DFT results

* orthorhombic lithium metagermanate (space group Cmc2_1, orthorhombic): LAK theoretical smallest direct gap 4.55 eV; vs experiment: optical gap = 6.0 eV
* hexagonal Zr5Ge3 (space group P6_3/mcm, hexagonal): optB86b-vdW atomic volume 19.6 Å³/atom
* perovskite potassium cobalt fluoride (space group Pm-3m, cubic): HSE06 (remark: in its own antiferromagnetic order) magnetic moment 0.00 Bohr magnetons per atom
* portlandite (slaked lime): rev-vdW-DF2 cell parameter a 3.582 Å, lattice constant c 4.828 Å; vs experiment: a = 3.593, c = 4.909 Å (portlandite (CdI2 type), 299 K, X-ray diffraction)
* α-SnO (space group P4/nmm): BLYP (remark: it relaxed far from the starting structure) ΔH_f -1.30 eV atom⁻¹; vs experiment: formation enthalpy = -285.8 kJ/mol, or -1.481 eV/atom (298 K, Barin thermochemical tables)
* cubic Cd4As2I3 (space group Pa-3, cubic): SCAN ΔH_f -0.42 eV atom⁻¹
* SeO2 (space group P42/mbc): r2SCAN+rVV10 ΔH_f -0.75 eV atom⁻¹; vs experiment: formation enthalpy = -230 kJ/mol (298 K)
* CrSi (space group P213): r2SCAN0 cell parameter a 4.665 Å; vs experiment: a = 4.629 Å (cubic B20, X-ray diffraction)
* NaCl-type potassium iodide: r2SCANh total (electronic + ionic) dielectric constant 5.0; vs experiment: static permittivity = 4.94 (NaCl structure)
* hexagonal lithium iodate: PBE0 theoretical smallest direct gap 6.23 eV
* monoclinic Tl2Hg3S4 (space group C2/c, monoclinic): r2SCAN ΔH_f -0.32 eV atom⁻¹
* filled skutterudite CaFe4Sb12: vdW-DF-cx atomic volume 22.1 Å³/atom
* TbFeO3 (space group Pnma): LDA ΔH_f -2.74 eV atom⁻¹; vs experiment: formation enthalpy = -1372 kJ/mol (298.15 K, solid-state electrochemical cells and DSC)
* rocksalt potassium bromide (space group Fm-3m, cubic), at the r2SCAN+rVV10 geometry: PBEsol (remark: on the structure from r²SCAN+rVV10) optical dielectric constant 2.62; vs experiment: electronic permittivity = 2.36 (298 K)
* rock-salt SrS (space group Fm-3m): r2SCAN0 optical dielectric constant 4.00; vs experiment: electronic permittivity = 4.36 (rock-salt)
* tetragonal Li2PbGeS4 (space group I-42m, tetragonal), r²SCAN-relaxed geometry: an optimally tuned hybrid with spin-orbit coupling theoretical band gap E_g 2.44 eV; vs experiment: band gap = 2.41 eV (tetragonal)